First-principles data

| compound | case | theory | calculated band gap [eV] | measured |
|---|---|---|---|---|
| FeSi-type AlPt | +1.5% shear strain between [110] and [001] | r2SCAN+SOC | 0.00 | unstrained AlPt (P213): band gap 0 eV (a metal, no gap) |